Formula  Symmetry  Theory  Result  experiment
ScAu2Ge (scandium gold germanide)  Cmcm  r²SCAN  Sc 3d PDOS per atom integrated over occupied states 1.8; scandium 3d band centre (filled states only, Fermi level at zero) -2.37 eV; Au 5d PDOS per atom integrated over occupied states 9.6; gold 5d band centre (filled states only, Fermi level at zero) -5.23 eV; Ge 4s PDOS per atom integrated over occupied states 1.6; germanium 4s band centre (filled states only, Fermi level at zero) -9.14 eV  -
YPd2Sn2  P4/nmm  r²SCAN  Sn 5p PDOS per atom integrated over occupied states 2.8; tin 5p band centre (filled states only, Fermi level at zero) -3.19 eV  -
Cu2AlBS4  I-4  r2SCAN shifted to the HSE06 gap  static refractive index n(0) 2.51; electronic dielectric constant 6.30; refractive index at a wavelength of 589 nm 2.63; long-wavelength refractive-index anisotropy 0.023; optical anisotropy Δn (589 nm) 0.027; reciprocal dispersive power 16  -
Na2TlPbCl6 (sodium thallium lead chloride)  R3  r2SCAN+rVV10  principal component of the electric field gradient at the thallium site 2.79 ×10²¹ V/m²; asymmetry parameter of the electric field gradient at Tl 0.01; principal component of the electric field gradient at the lead site 4.61 ×10²¹ V/m²; asymmetry parameter of the electric field gradient at Pb 0.07  -
Sc3Zr3RuTe2 (scandium zirconium ruthenium telluride)  P-62m  r²SCAN  principal component of the electric field gradient at the tellurium site -10.7 ×10²¹ V/m²; asymmetry parameter of the electric field gradient at Te 0.00  -
CaLaNiFeO6  Pc  HSE  highest Fe on-site moment magnitude within atom-centered spheres 3.14 Bohr magnetons; highest Ni on-site moment magnitude within atom-centered spheres 1.50 Bohr magnetons  -
TlAlF4 (thallium aluminum fluoride)  I4/mcm  r²SCAN  volume per atom 13.7 Å3/atom  volume = 14.11 Å³/atom (diffraction)
CrPt9Al2  P4/mmm  r²SCAN  nearest-neighbour Cr–Pt distance 2.75 angstrom; nearest-neighbour Pt–Al distance 2.75 angstrom; shortest Pt–Pt distance 2.75 angstrom  -